{"formula": "VSbO4", "sg": "P-42_1m, tetragonal", "xc": "r2SCAN", "cell volume per atom [Å³ per atom]": 11.0}
{"formula": "Ge3C8F6", "sg": "R3, rhombohedral", "xc": "r2SCAN+rVV10", "enthalpy of formation [eV per atom]": -1.10}
{"formula": "Ir3NiRe2", "sg": "P-62m, hexagonal", "xc": "r2SCAN", "shear modulus of elasticity [GPa]": 156, "modulus of elasticity [GPa]": 410}
{"formula": "CuYS2", "sg": "P2_1/c, monoclinic", "xc": "HSE06", "calculated bandgap [eV]": 2.26}
{"formula": "SnNiCa", "sg": "Pnma, orthorhombic", "xc": "r2SCAN", "enthalpy of formation [eV per atom]": -0.50}
{"formula": "RuBaKO4", "sg": "P4/nmm, tetragonal", "xc": "a learned potential, on a structure that the potential relaxed and DFT didn't", "volume after relaxation with a machine-learning interatomic potential instead of DFT [Å³ per atom]": 14.67, "E_f (MLIP energy and geometry, not DFT-relaxed) [eV per atom]": -1.837, "MLP-predicted formation energy with respect to competing phases for a structure relaxed by the MLP only, without DFT [meV/atom]": 30}
{"formula": "monoclinic LiBO2", "xc": "PBEsol, quasi-harmonic to first order", "average linear thermal expansion coefficient at room temperature (PBEsol) [×10⁻⁶ K⁻¹]": 17.5, "Grüneisen γ (PBEsol, 300 K)": 0.59, "(∂P/∂T)_V at room temperature from PBEsol [MPa/K]": 1.54}
{"formula": "FeB-type HfSi", "xc": "PBE", "cell volume per atom [Å³ per atom]": 17.2, "measured": "volume = 16.97 Å³/atom (diffraction)"}